When InB₄Sb₅ (space group Imm2) is calculated with OFR2, the DOS within ~0.2 eV of E_F is 0.084 states/eV per atom. When cubic NbC (shear strain of +3.38% between the [110] and [001] directions) is calculated with hybrid DFT (HSE06) (remark: doubtful: the differences between the cells may be largely numerical noise or rounding), the DOS within ~0.2 eV of E_F is 0.287 states/eV per atom and the average v_F is 10.14 10⁵ m/s. In experiments on unstrained Fe3Al (Fm-3m), the ordered moment is 1.5 μB (for Fe). When Fe3Al (space group Fm-3m) (+1.5% uniaxial strain along [110]) is calculated with HSEsol, the DOS within ~0.2 eV of E_F is 0.355 states/eV per atom, the spin polarisation near the Fermi level is -32.24 % and the largest single-site spin moment (m_max) is 2.881 μ_B. We ran SG4 on B19 TiPt (space group Pmma) (+4.5% uniaxial strain along [010]) and found that its DOS within ~0.2 eV of E_F is 1.203 states/eV per atom, its average v_F is 2.697 10⁵ m/s, its ΔE vs. the undeformed cell is 27.63 meV atom⁻¹ and its σ (uniaxial, tension positive) is 11.55 GPa. When Mo₅V₃ (space group Cmmm) is calculated with v2-sregTM, the DOS within ~0.2 eV of E_F is 0.536 states/eV per atom. We ran DFT (r2SCAN) on Pt₈Li (space group I4/mmm) (lattice parameters set to Pt₈Cu values) and found that its DOS within ~0.2 eV of E_F is 0.905 states/eV per atom, its isotropic shear modulus μ (Hill approximation) is 90.83 GPa, its polycrystalline Young's modulus (Hill) is 241.3 GPa, its elastic tensor component C11 is 368.1 GPa, its elastic tensor component C12 is 145.0 GPa and its elastic tensor component C13 is 190.2 GPa. When L12 PtNi3 (space group Pm-3m) (+1.5% uniaxial strain along [110]) is calculated with DFT (PBEsol), the DOS within ~0.2 eV of E_F is 1.583 states/eV per atom, the average v_F is 2.610 10⁵ m/s, the spin polarisation near the Fermi level is -66.01 %, the largest single-site spin moment (m_max) is 0.759 μ_B, the ΔE vs. the undeformed cell is 2.084 meV atom⁻¹ and the σ (uniaxial, tension positive) is 4.004 GPa. When TaW₂S₆ (space group Cm) (uniaxial strain ε = -1.6% along [010]) is calculated with r2SCAN+D3(BJ), the DOS within ~0.2 eV of E_F is 0.301 states/eV per atom, the ΔE vs. the undeformed cell is 3.567 meV atom⁻¹ and the σ (uniaxial, tension positive) is -3.799 GPa.